First-principles data

W2TaAl (No. 131)
functional: PBEsol
resistivity ρ at 300 K: 53.0 μΩ-cm

Hf3CB2 (No. 139)
functional: SevenNet-l3i5 (machine-learned potential)
compression modulus: 211 GPa

CaCdSi (F-43m), on the lattice of CaMgSi
functional: r2SCAN
calculated band gap Eg: 0.82 eV

Hf6TeSe3 (No. 38), +1% (001) biaxial strain
functional: HSE06+D3(BJ)
electronic DOS in a window of about ±0.2 eV centered on the Fermi energy: 0.281 states/eV per atom
elastic strain energy: 3.706 meV atom⁻¹
average in-plane stress (tensile positive): 2.800 GPa

NiAs-type AlAs, +2.4% (0001) biaxial strain
functional: HSE06
average volume per atom: 18.6 Å³/atom
experiment: unstrained AlAs (F-43m): volume = 22.67 Å³/atom (diffraction)

SrCoO6Br (No. 149), uniaxial strain ∥ [0001]: +1%
functional: HSE06
calculated band gap Eg: 2.85 eV

LuGaAl2Se6 (No. 160)
functional: r2SCAN
remark: without LO-TO splitting
highest Γ-point phonon frequency: 440 cm⁻¹

Ta2WN3 (P-62c)
functional: PET-OMat-S (machine-learned potential)
modulus of rigidity (Hill average): 156.4 GPa
VRH Young's modulus: 403.8 GPa
elastic tensor component C11: 497.9 GPa
elastic tensor component C12: 253.3 GPa
elastic tensor component C13: 193.7 GPa
elastic tensor component C33: 625.5 GPa

ThCr2Si2-type SrCo2Si2
functional: SOGGA
average volume per atom: 15.7 Å³/atom

Ga2AlN3 (P3m1), +1% uniaxial strain along [0001]
functional: GLLB-SC
calculated direct gap Eg,dir: 3.707 eV
experiment: Ga2AlN3 (alloy, P63mc): band gap = 4.09 eV (film, photoluminescence peak)

SrZnGaGe2 (No. 119)
functional: r2SCAN
ρλ figure of merit for basal-plane transport: 15.87 10⁻¹⁶ Ω m²
out-of-plane (c-axis) ρλ product: 39.83 10⁻¹⁶ Ω m²
νH: 0.355

MgBe4S2Se3 (No. 44)
functional: rVV10
ΔHf: -0.97 eV per atom

Ta3Ti3Ge2Si (P-62m), on the lattice of Zr3Ti3Ge2Si
functional: r2SCAN
remark: doubtful
phonon contribution to the basal-plane electrical resistivity at 300 K: 195.7 μΩ-cm
ρc (phonon-limited, 300 K): 297.4 μΩ-cm
EPC constant λ: 0.617
electronic mean free path at T = 300 K: 1.484 nm

GaS (No. 42)
functional: SevenNet-l3i5+D3(BJ) (machine-learned potential)
average volume per atom: 21.4 Å³/atom
experiment: GaS (P63/mmc): volume = 21.57 Å³/atom (diffraction)

RuCoPbO6 (P312), at 8 GPa
functional: r2SCAN
average volume per atom: 10.7 Å³/atom

Ga2Al2Te3S3 (No. 8)
functional: r²SCAN+rVV10
lowest optical-branch frequency at the BZ center (negative for an imaginary mode): 38.64 cm⁻¹

CsLi2P (R-3m)
functional: rMGGAC
hole eff. mass (directional harmonic avg.): 0.563 mₑ

Ca3MgAg2 (No. 123)
functional: HSE06
lowest optical-branch frequency at the BZ center (negative for an imaginary mode): 55.76 cm⁻¹

Sc4Al3InO12 (No. 2)
functional: PBEsol
ΔHf: -3.12 eV per atom

TeO2 (No. 43)
functional: AFQMC
crystal binding energy relative to isolated atoms: 3.639 eV per atom
experiment: TeO2 (P41212): cohesive energy = 3.57 eV per atom (heats of formation)

CaAl2O4 (No. 182)
functional: PBEsol
lowest optical-branch frequency at the BZ center (negative for an imaginary mode): -175.3 cm⁻¹
mean high-frequency relative permittivity: 3.013
n_avg (long-wavelength limit, mean over directions): 1.736
linear birefringence (e-ray index minus o-ray index): -0.002
experiment: CaAl2O4 (P21/c): refractive index = 1.643 (at 589 nm), size of the birefringence = 0.02 (single crystal, at 589 nm)

In2BP3 (No. 44)
functional: rMS-RPBEl
ΔHf: -0.06 eV per atom

AgLiIn2Se4 (I-4)
functional: PBEsol
compression modulus: 41 GPa

CaAgSb (No. 186)
functional: LDA
elastic tensor component C44: 42.06 GPa
νH: 0.270
longitudinal sound speed in the polycrystalline material: 4.199 km/s
S-wave velocity of the polycrystalline material: 2.357 km/s
Debye temperature ΘD from the average sound velocity: 274.5 K